formula & symmetry & case & method & result & observed \\
\hline
C4H4N6S2 & C2/c & at 2 GPa & r2SCAN+D3(BJ) & unit-cell parameter a 13.18 Å; b 5.926 Å; lattice parameter c 9.878 Å; density ρ 2.024 g/cm3; mean nearest-neighbor separation 1.245 Å; min. N–1NN distance 1.045 Å & C4H4N6S2 (C2/c): a = 14.052, b = 6.404, c = 9.928 Å (single crystal, 293 K, single-crystal X-ray diffraction, on the paper's own axes) \\
Sc$_2$CoO & R-3m, rhombohedral & - & r²SCAN & unit-cell parameter a 3.107 Å; lattice parameter c 19.46 Å; density ρ 5.050 g/cm3; mean nearest-neighbor separation 2.345 Å; min. Sc–1NN distance 2.265 Å; longest center-to-vertex distance in the Sc coordination polyhedron 2.265 Å & - \\
HfNi6Ge6 & P6/mmm & - & r²SCAN & unit-cell parameter a 5.068 Å; lattice parameter c 7.721 Å; density ρ 9.342 g/cm3; mean nearest-neighbor separation 2.444 Å; min. Ni–1NN distance 2.419 Å; longest center-to-vertex distance in the Ni coordination polyhedron 2.628 Å & - \\
Co$_4$MnTi & F-43m, cubic & - & GGA-PBEsol & unit-cell parameter a 6.533 Å; density ρ 8.066 g/cm3; mean nearest-neighbor separation 2.438 Å; min. Co–1NN distance 2.303 Å; longest center-to-vertex distance in the Co coordination polyhedron 2.316 Å & - \\